Simulation summary

disodium peroxide in No. 189; MACE-MPA-0+D3(BJ) (machine-learned potential); E_form -1.31 eV atom⁻¹ [expt.: formation enthalpy = -531.2 kJ/mol for Na2O2 (single crystal, 298 K)]
rhombohedral tetraaluminium tricarbide, neutral carbon vacancy (V_C) (6-fold site), supercell of 49 atoms, under carbon-rich conditions; PBE; formation energy E_f 2.98 eV
Al2 N1 P1 in No. 166, neutral nitrogen vacancy (V_N), 28-atom supercell, referenced to the pure elements; PBEsol; formation energy E_f 3.73 eV
Pt1 S2 Se2 Sn1 in No. 12, nanosheet, 2 monolayers; HSE06@PBE; calculated min. direct gap 1.479 eV
chalcopyrite magnesium silicon nitride(110) slab, 8.1 Å slab; PBE+D3(BJ); calculated min. direct gap 2.656 eV [expt.: MgSiN2 (Pna21): smallest direct gap = 6.35 eV (film, optical transmittance)]
PtPd2NiSi4 in P4mm, under -2.4% of biaxial strain in the (001) plane; LDA; density of electronic states g(E) within roughly 0.4 eV on either side of the Fermi level 0.255 states/eV per atom
Ag4 Cd1 O4 Sr1 in No. 5; HSE06+D3(BJ); calculated largest spacing between adjacent energy levels near the Fermi level 1.641 eV; calculated occupied-unoccupied gap 1.641 eV
BaSbBr in Fdd2; PBEsol; average volume per atom 37.7 Å³/atom
Br6 Ni1 Sn1 in No. 146, nanosheet, 1 layer thick; PW91; EA 5.17 eV
Ge1 Ir1 Ni1 Si1 in No. 25; MACE-MPA-0 (machine-learned potential) (remark: without LO-TO splitting); maximum zone-center phonon frequency (no LO-TO splitting) 282 1/cm
B2 CoFe in No. 221, gallium atom occupying an iron lattice site (Ga_Fe), 1/16 substitution; vdW-DF-cx; density of electronic states g(E) within roughly 0.4 eV on either side of the Fermi level 0.723 states/eV per atom; spin polarization near EF -52.40 %; total magnetization of the cell 67.59 Bohr magnetons; maximum local spin moment 2.716 Bohr magnetons
Fe1 Mo1 Si2(100) slab in No. 4, 9.3 Å slab; vdW-DF-cx (remark: doubtful: it includes the strain energy of another functional's geometry); surface energy γ 3.12 J/m^2
C3 Ga3 In1(11-20) slab in No. 187, 8.6 Å slab; PET-OMat-S (machine-learned potential); surface energy γ 1.24 J/m^2
O9 Pb3 Ti1 Zr2 in No. 6; LDA (remark: doubtful: it includes the strain energy of another functional's geometry); E_form -2.73 eV atom⁻¹
villiaumite (sodium fluoride), silver atom occupying a sodium lattice site (Ag_Na), 1/16 substitution; PBEsol; lattice parameter along the a axis 4.651 Å; mean distance between the dopant and its 6 nearest neighbours 2.409 Å; per-atom volume change ΔV/V0 1.551 %
InGa3Se3S in P3m1, Cl substituting for Se (site 1 of 3), 1 in 12; LDA (remark: doubtful: it includes the strain energy of another functional's geometry); ΔE_sub 0.41 eV
orthorhombic tridymite (silicon(IV) oxide) in No. 20; PBE; lattice parameter along the a axis 5.042 Å; lattice parameter b 8.898 Å; length of lattice vector c 8.397 Å [expt.: a = 5.034, b = 8.755, c = 8.212 Å (diffraction, on the paper's own axes)]
TiO2 in Pnma, (010) surface, 3.8 Å film; PBEsol; E_vac − E_VBM 7.84 eV [expt.: TiO2 (anatase, I41/amd): ionisation energy = 7.3 eV (valence band maximum relative to vacuum)]
PbHfS3 in Pnma, (010) surface, 5.7 Å film; PBEsol (remark: doubtful: it includes the strain energy of another functional's geometry); surface energy γ 0.67 J/m^2
Al1 In2 N3 in No. 44, neutral hydrogen interstitial (H_i), 30-atom supercell, referenced to the pure elements; PBEsol; formation energy E_f 1.09 eV
Ga2 Ta3(100) slab in No. 127, 10.2 Å slab; optB88-vdW; calculated VBM–CBM gap 0.00 eV
Bi2Sb2Se3Te3, neutral Se vacancy (next to 3 Bi and 3 Sb) in a sheet, 20-atom cell; HSE06@PBE; EA 4.53 eV
β-Ge3N4 in P63/m, (0001) surface, 7.8 Å film; LDA; EA 5.62 eV
ordered Si0.5Ge0.5(100) slab in No. 40, 7.8 Å thick hydrogen-passivated film; PBE0@PBE; EA 2.82 eV
Ga3 Mg1 in No. 194, lead atom occupying a magnesium lattice site (Pb_Mg), 1/6 substitution; r2SCAN (remark: doubtful); mean distance between the dopant and its 12 nearest neighbours 3.203 Å; per-atom volume change ΔV/V0 5.399 %
ordered Ba0.5Sr0.5F2(11-20) slab in No. 166, 8.6 Å slab; LDA; E_vac − E_VBM 6.83 eV
Mo1 S1 Te3 W1 in No. 12, nanosheet, 2 monolayers; HSE06; EA 4.07 eV
Ge2 Hf2 Sc1 Si2 Zr1 in No. 6; SevenNet-l3i5 (machine-learned potential); alloy formation enthalpy from the Pmn21 parent compounds HfZrSiGe and HfScSiGe 1.510 meV/atom
TaWN2 in Imm2, (100) surface, 8.8 Å film; vdW-DF; density of electronic states g(E) within roughly 0.2 eV on either side of the Fermi level 0.360 states/eV per atom
L12 TiZn3(111) slab, 4.5 Å slab; PBEsol; surface energy γ 1.45 J/m^2
B2 MgAg in No. 221, indium atom occupying a magnesium lattice site (In_Mg), 1/16 substitution; PBE; lattice parameter along the a axis 3.340 Å; mean distance between the dopant and its 8 nearest neighbours 2.938 Å; per-atom volume change ΔV/V0 0.587 %
Al3 In1 N6 Sc2 in No. 157, oxygen atom occupying a nitrogen lattice site (O_N) (next to 3 Al and 1 In), 1/18 substitution; PBE; total magnetization of the cell 0.925 Bohr magnetons; maximum local spin moment 0.412 Bohr magnetons